Calculated properties

[r²SCAN] ScMnPt2 (space group #139): lowest zone-center optical phonon frequency (negative if imaginary) = 96.25 cm⁻¹
[CHGNet 0.3.0 (machine-learned potential)] Rb2VCl3F (space group #71) (remark: not the ground state): lowest zone-center optical phonon frequency (negative if imaginary) = 20.28 cm⁻¹
[PET-OMAD-S (machine-learned potential)] Sn2BO3Br (space group #150): lowest zone-center optical phonon frequency (negative if imaginary) = 70.72 cm⁻¹, Tr(κ_L)/3 at 300 K = 0.916 W/(m·K), in-plane (⊥ c) lattice thermal conductivity at 300 K = 0.998 W/(m·K), lattice thermal conductivity in the c direction at 300 K = 0.752 W/(m·K), mean phonon thermal conductivity κ_ph at 300 K, excluding phonon-isotope scattering = 0.930 W/(m·K)
[r²SCAN] sodium hydride (space group #160): lowest zone-center optical phonon frequency (negative if imaginary) = 101.2 cm⁻¹, ⟨ε_∞⟩ = 2.884, orientationally averaged refractive index in the long-wavelength limit = 1.698, optical anisotropy Δn (n_e − n_o) = -0.006; vs experimental value: NaH (B1, Fm-3m): refractive index = 1.47 (at 589 nm)
[PET-MAD-S 1.6 (machine-learned potential)] Zr6PdIn (space group #200): lowest zone-center optical phonon frequency (negative if imaginary) = 97.91 cm⁻¹
[LDA] chalcopyrite copper gallium disulfide, biaxial ε_∥ = +1.5%, (001) plane: lowest zone-center optical phonon frequency (negative if imaginary) = 88.03 cm⁻¹
[PET-OMat-S (machine-learned potential)] Co3PtN (space group Pm-3m): lowest zone-center optical phonon frequency (negative if imaginary) = 122.8 cm⁻¹
[r²SCAN] NbCrN (space group #129): lowest zone-center optical phonon frequency (negative if imaginary) = 142.0 cm⁻¹
[MACE-MPA-0 (machine-learned potential)] Ga4AlSb5 (space group #44): lowest zone-center optical phonon frequency (negative if imaginary) = 46.09 cm⁻¹
[r²SCAN] Be2Zn3SSe4 (space group #160), pressurized to 4 GPa: lowest zone-center optical phonon frequency (negative if imaginary) = 41.43 cm⁻¹, ⟨ε_∞⟩ = 5.879, orientationally averaged refractive index in the long-wavelength limit = 2.425, optical anisotropy Δn (n_e − n_o) = 0.019
[r²SCAN] Al3As2Sb (space group P3m1): lowest zone-center optical phonon frequency (negative if imaginary) = 39.84 cm⁻¹, Tr(κ_L)/3 at 300 K = 35.18 W/(m·K), in-plane (⊥ c) lattice thermal conductivity at 300 K = 43.08 W/(m·K), mean phonon thermal conductivity κ_ph at 300 K, excluding phonon-isotope scattering = 35.57 W/(m·K)
[HSE] LaZnSn2 (space group #129): lowest zone-center optical phonon frequency (negative if imaginary) = 54.58 cm⁻¹
[r²SCAN] In2Ga2AsP2Sb (space group #3), pressurized to 1.5 GPa: lowest zone-center optical phonon frequency (negative if imaginary) = 55.94 cm⁻¹
[MACE-MPA-0 (machine-learned potential)] Ta5Pt (space group #65): lowest zone-center optical phonon frequency (negative if imaginary) = 71.87 cm⁻¹
[GGA-PBEsol] Ruddlesden-Popper strontium orthotitanate (space group #139), +2.4% shear, axes [110] and [001]: lowest zone-center optical phonon frequency (negative if imaginary) = 112.8 cm⁻¹, ⟨ε_∞⟩ = 5.030, orientationally averaged refractive index in the long-wavelength limit = 2.243; vs experimental value: unstrained Sr2TiO4 (I4/mmm): electronic permittivity = 4.5 (powder, infrared reflectivity fit)
[GGA-PBEsol] TiNbRu3Al (space group Amm2): lowest zone-center optical phonon frequency (negative if imaginary) = 133.1 cm⁻¹
[r²SCAN] TaNbAsSb (space group #25): lowest zone-center optical phonon frequency (negative if imaginary) = 55.04 cm⁻¹
[rVV10] SbNS2F6 (space group #12): lowest zone-center optical phonon frequency (negative if imaginary) = 49.55 cm⁻¹
[r²SCAN] SiGe (space group #156), pressurized to 4.5 GPa: lowest zone-center optical phonon frequency (negative if imaginary) = 60.80 cm⁻¹
[PET-OMat-S (machine-learned potential)] copper germanium telluride (space group #44), -2.25% [001] uniaxial strain: lowest zone-center optical phonon frequency (negative if imaginary) = 43.66 cm⁻¹
[rev-vdW-DF2] WSTe (space group R3m): lowest zone-center optical phonon frequency (negative if imaginary) = 150.6 cm⁻¹, Tr(κ_L)/3 at 300 K = 28.19 W/(m·K), in-plane (⊥ c) lattice thermal conductivity at 300 K = 40.65 W/(m·K), mean phonon thermal conductivity κ_ph at 300 K, excluding phonon-isotope scattering = 29.86 W/(m·K)
[GGA-PBEsol] Cd3Pt6CoNi2 (space group #12): lowest zone-center optical phonon frequency (negative if imaginary) = 49.13 cm⁻¹
[rVV10] YTeBr (space group Pmmn), +2% biaxial strain in the (001) plane, other dimensions held: lowest zone-center optical phonon frequency (negative if imaginary) = 47.31 cm⁻¹
[GGA-PBEsol] MgHfIrAl (space group #216): lowest zone-center optical phonon frequency (negative if imaginary) = 138.0 cm⁻¹